1. TiBaAs2 (No. 194): MS-PBEl ΔEf -0.95 eV atom⁻¹
2. Al2In2AsBi3 (Pmm2): PBEsol Voigt–Reuss–Hill shear modulus 20.11 GPa, modulus of elasticity (Hill average) 52.27 GPa, maximum phonon frequency at Γ (simulation cell) 308.4 cm⁻¹, E_mix (ref. Al4AsBi3 and In4AsBi3, both Pmm2) 4.716 meV/atom, Poisson's ratio (Voigt–Reuss–Hill average) 0.300, polycrystalline longitudinal elastic wave velocity vl 3.326 km/s
3. half-Heusler SnPtZr, +3% [001] uniaxial strain, lateral dimensions fixed: PET-OMAD-S (machine-learned potential) lowest optical-branch frequency at the BZ center (negative for an imaginary mode) 153.5 cm⁻¹
4. CuNiCo (No. 99): vdW-DF-cx magnetization M 0.71 Bohr magnetons per atom
5. TaHfGe (No. 69): PBEsol ΔEf -0.54 eV atom⁻¹
6. 3R β-CuCNS (No. 160), uniaxial strain ∥ [11-20]: +1%: r2SCAN calculated smallest direct gap 2.774 eV [measured: CuCNS (rhombohedral beta-CuCNS, R3m): smallest direct gap = 3.84 eV (film, UV-vis absorption)]
7. Ag2Ga2STe3 (C2): r2SCAN V/N 28.1 Å3/atom
8. Bi4Ga4HgSe (No. 160): PET-MAD-S 1.6 (machine-learned potential) C44 19.23 GPa, Poisson's ratio (Voigt–Reuss–Hill average) 0.282, polycrystalline longitudinal elastic wave velocity vl 3.140 km/s, polycrystalline transverse sound velocity 1.729 km/s, Debye temperature from elastic wave velocities 181.3 K
9. CaLiScIn (F-43m): MS2 N(E) within ~0.2 eV of EF 0.669 states/eV per atom, mean magnitude of the group velocity on the Fermi surface 3.358 10⁵ m/s
10. Al6Fe3Mn (No. 38): r2SCAN (remark: doubtful) magnetization M 0.44 Bohr magnetons per atom
11. Ga4AlP2Bi2Sb (No. 8): r2SCAN mean Sb–neighbor distance (4 nearest neighbors) 2.634 Å, mean Bi–neighbor distance (4 nearest neighbors) 2.695 Å
12. RbNa2BN2 (I4/mmm): r2SCAN lattice thermal conductivity at room temperature, averaged over x, y and z 3.435 W m⁻¹ K⁻¹, 300 K lattice thermal conductivity (LTC) transverse to the c axis 3.666 W m⁻¹ K⁻¹, c-axis κ_lat at room temperature 2.972 W m⁻¹ K⁻¹, isotopically pure lattice thermal conductivity κ_pure at room temperature, averaged over x, y and z 3.441 W m⁻¹ K⁻¹